DFT results

Cd2SnCuO4 (No. 25) was studied in MACE-MPA-0 (machine-learned potential), where its volume equals 15.3 Å³/atom.

Within DFT (PBEsol), Co3NiFe8 (No. 221) is found to have a volume of 13.0 Å³/atom.

KSrCO3F (No. 187) was studied in DFT (r2SCAN), where its volume equals 16.0 Å³/atom. As measured, it has a volume of 16.07 Å³/atom (293 K, diffraction).

Li4SrSe2Br2 (No. 123) was studied in SevenNet-0+D3(BJ) (machine-learned potential), where its volume equals 24.1 Å³/atom.

Within DFT (PBEsol), TaSi4C5 (No. 160) is found to have a volume of 11.1 Å³/atom.

Within DFT (PBE), PtNi2Cu4 (No. 160) (uniaxially strained by +2% along [0001]) is found to have a volume of 12.5 Å³/atom.

Within PET-MAD-S 1.6+D3(BJ) (machine-learned potential), ZnTlGaO4 (No. 160) (+0.75% equibiaxial strain in (10-10)) is found to have a volume of 12.2 Å³/atom.

AlB7N8 (Cm) (at 2 GPa) was studied in PET-OMat-S+D3(BJ) (machine-learned potential), where its volume equals 8.5 Å³/atom.

ScGaN2 (No. 166) was studied in DFT (LDA), where its volume equals 10.1 Å³/atom.

Ge2SiN4 (No. 9) (+2.4% equibiaxial strain in (001)) was studied in DFT (PBEsol), where its volume equals 11.1 Å³/atom.

Within PET-MAD-S 1.6 (machine-learned potential), Ga3AlSb4 (No. 156) is found to have a volume of 29.1 Å³/atom.

La2Ir2Ga3Sb3 (No. 8) was studied in PET-MAD-S 1.6 (machine-learned potential), where its volume equals 22.8 Å³/atom.

Within DFT (PBEsol), Y3Sc2GaN6 (No. 8) is found to have a volume of 12.5 Å³/atom.

Ta2NbCo8Al (No. 156) was studied in DFT (PBE), where its volume equals 12.4 Å³/atom.

Mn3Sn (No. 194) was studied in DFT (PBEsol), where its volume equals 13.2 Å³/atom.

Within DFT (PBEsol), CdZn3SeTe3 (No. 156) is found to have a volume of 28.0 Å³/atom.